DFT results

formula & space group & system & method & remark & result & measured \\
\hline
Ac$_2$Ti$_3$O$_9$(11$\bar{2}$0) surface & P$\bar{3}$m1, no. 164 & - & r²SCAN & - & γ$_{surf}$ 1.2 J/m² & - \\
Ge7Se12F4 & P-4 & - & G₀W₀@r2SCAN & - & computed G₀W₀ gap 3.10 eV & - \\
hexagonal CoNiP(30$\bar{3}$2) surface & P$\bar{6}$2m, no. 189 & spin-restricted & r²SCAN & - & workfunction 4.7 eV & - \\
titanium pyrophosphate(12$\bar{1}$) surface & P2$_1$/c, no. 14 & - & band alignment in G0W0 (on r2SCAN's bands) & about 0.4 eV more on a face of like energy & G0W0 ionization potential 11.81 eV; one-shot GW electron affinity at the most stable facet 6.04 eV & - \\
CsBa$_3$I$_6$ & P2$_1$/m, no. 11 & - & r2SCAN+rVV10 & - & shear modulus μ 7 GPa; Young's modulus E 18 GPa & - \\
VGeSi(001) surface & P4/nmm, no. 129 & - & r²SCAN & - & workfunction 4.2 eV & - \\
TiV$_2$C$_2$ & R$\bar{3}$m, no. 166 & - & r²SCAN & - & density 5.46 g/cm^3; decomposition energy ΔE$_d$ (compound minus competing phases) 8 meV per atom; cohesive energy 6.59 eV/atom; Fermi-level density of states 0.29 per eV per atom & - \\
ordered MgW$_{0.5}$Mo$_{2.5}$Se$_4$ & P1, no. 1 & - & r²SCAN & - & B$_0$ 59 GPa & - \\
AgCu$_3$O$_4$ & Cmmm, no. 65 & - & r²SCAN & the magnetic order is undecided & net magnetic moment μ 0.1 μ_B/atom & - \\
copper(III) oxide & Fdd2, no. 43 & - & r²SCAN & - & mean atomic volume 10 A^3/atom & - \\
La$_2$NS & Fd$\bar{3}$m, no. 227 & - & r²SCAN & - & net magnetic moment μ 0.0 μ_B/atom & - \\
lithium tungstate & I4$_1$/amd, no. 141 & - & r²SCAN & - & density 5.83 g/cm^3; decomposition energy ΔE$_d$ (compound minus competing phases) -29 meV per atom; cohesive energy 5.63 eV/atom & - \\
Mn$_6$Co$_{13}$ & R$\bar{3}$, no. 148 & - & r²SCAN & - & maximum local magnetic moment 3.33 μ_B; saturation magnetisation μ_0M_s 2.33 T; magnitude of the spin polarisation P at the Fermi energy 1 %; energy of the lowest non-ferromagnetic order relative to the ferromagnetic state 66 meV per magnetic atom & - \\
In$_2$Ti$_4$N$_3$ & R$\bar{3}$m, no. 166 & - & r²SCAN & - & shear modulus μ 97 GPa & - \\
HgSn(BO$_3$)$_2$ & R$\bar{3}$, no. 148 & - & r2SCAN+rVV10 & - & mean atomic volume 11 A^3/atom & - \\
Li$_3$CuGa$_4$Si$_8$O$_{24}$ & P1, no. 1 & - & HSE & - & computed E$_g$ 3.4 eV & - \\
lanthanum diarsenide & P2$_1$/c, no. 14 & - & HSE & - & computed E$_g$ (direct) 1.22 eV; computed band-gap energy (incl. SOC) 0.38 eV & - \\
Dy$_{12}$TiSi$_{11}$O$_{41}$ & Cm, no. 8 & - & r²SCAN & - & clamped-ion permittivity ε$_∞$ computed with the r2SCAN functional 3.22 & - \\
Hf$_7$B$_{10}$N$_2$(0001) surface & P$\bar{6}$m2, no. 187 & - & r²SCAN & - & γ$_{surf}$ 2.9 J/m² & - \\
Co$_{16}$MoO$_4$(TeO$_6$)$_4$(TeO$_3$)$_3$ & P1, no. 1 & - & r2SCAN+U+rVV10 & - & energy cost of exfoliation per unit area (ΔE$_{exf}$) 19.5 meV/Å² & - \\
ThGa2 & P6/mmm & no spin & r2SCAN+rVV10 & - & mean atomic volume 22 A^3/atom & ThGa2 (P6/mmm): volume = 22.17 Å³/atom (diffraction) \\
Ba2CaTeO6 & Fm-3m & - & HSE & - & net magnetic moment μ 0.0 μ_B/atom & - \\
A15 Mo$_3$Ga & Pm$\bar{3}$n, no. 223 & - & r²SCAN & - & density 9.86 g/cm^3; decomposition energy ΔE$_d$ (compound minus competing phases) -118 meV per atom; cohesive energy 5.12 eV/atom; Fermi-level density of states 0.44 per eV per atom & - \\
Sr$_2$CeRuO$_6$ & P2$_1$/c, no. 14 & - & HSE & - & computed E$_g$ (direct) 1.95 eV & - \\